crystal, space group, case, theory, remark, result, lab value
ScAlO3, R3c, -, GGA-PBEsol, -, K0 191 GPa, ScAlO3 (Pnma): bulk modulus = 218 GPa (isothermal equation of state from diffraction to 5.2 GPa)
CrMgO4V, #74, "neutral Cr on the vanadium site (Cr_V), 28-atom supercell, elemental reference states", optB88-vdW, doubtful: it includes the strain energy of another functional's geometry, formation enthalpy 0.88 eV, -
N3Sc2Y, #164, -, GGA-PBEsol, -, formation energy -1.98 eV/atom, -
In5B2AlP8, Pm, -, GGA-PBEsol, -, calculated density 4.343 g cm⁻³; mean nearest-neighbor separation 2.251 Å; lattice parameter a 7.786 Å; b-axis length 3.857 Å; unit-cell edge length c 11.08 Å; lattice angle β of the conventional cell 90.84 degrees, -
GeSeSnTe, #8, -, GGA-PBEsol, -, lattice parameter a 7.239 Å; b-axis length 4.180 Å; unit-cell edge length c 7.378 Å; calculated density 6.266 g cm⁻³; mean nearest-neighbor separation 2.854 Å; average distance between Se and its 6 nearest neighbours 2.913 Å, -
rocksalt CZr(001) slab, #225, 11.8 Å thick layer, RPBE, -, calculated energy gap 0.00 eV, -
Mo3S6Se2W, #156, "neutral Se on the S site (Se_S) (site 4 of 6), 36-atom supercell, elemental reference states", LDA, doubtful: it includes the strain energy of another functional's geometry, formation enthalpy 0.88 eV, -
C2SiZr(11-20) slab, #156, 6.6 Å thick layer, GGA-PBEsol, "doubtful: the cells may differ in a second way, such as a distortion that only some of them made, so their differences needn't come from the stated change", calculated energy gap 0.66 eV, -
Ca3NP, Pm-3m, -, LDA, -, calculated energy gap 0.65 eV, -
Bi3SSb3Se8, -, 2D form, GGA-PBE, -, hole effective mass mh* harmonically averaged over directions 0.998 mₑ; mixing enthalpy ΔH_mix with respect to BiSbS3 and BiSbSe3 in the same 2D structure -0.266 meV/atom, -
Ge7Si, #38, "neutral vacancy on the Si sublattice (V_Si), Si-rich environment, 32 atoms per supercell", rSCAN, doubtful: it includes the strain energy of another functional's geometry, formation enthalpy 2.98 eV, -
HfNb2, #164, -, GGA-PBEsol, -, density of electronic states g(E) within roughly 0.2 eV on either side of the Fermi level 1.522 states/eV per atom; elastic modulus C11 176.4 GPa; elastic modulus C12 155.7 GPa; elastic modulus C13 126.4 GPa; elastic modulus C33 192.4 GPa; elastic modulus C44 21.08 GPa, -
HfN3Ti2, #164, "Zr at the Ti position (Zr_Ti), substituted fraction x = 1/8", optB88-vdW, -, density of electronic states g(E) within roughly 0.4 eV on either side of the Fermi level 0.360 states/eV per atom, -
BeS3SeZn3(11-20) slab, #160, 7.5 Å thick layer, LDA, doubtful: it includes the strain energy of another functional's geometry, surface formation energy 0.63 J/m^2, -
low quartz (O2Si), -, "(0001) surface plane, 9.1 Å thick layer", r²SCAN, doubtful: it includes the strain energy of another functional's geometry, surface formation energy 2.57 J/m^2, "O2Si (quartz, P3121): mean surface energy = 0.78 J/m² (powder)"
O3PbSn, #63, -, B3LYP, -, calculated largest Eg near the Fermi energy 3.622 eV; calculated energy separation between the highest filled and lowest empty states 3.622 eV, "O3PbSn (Fd-3m): band gap = 2.8 eV (powder, UV-vis diffuse reflectance)"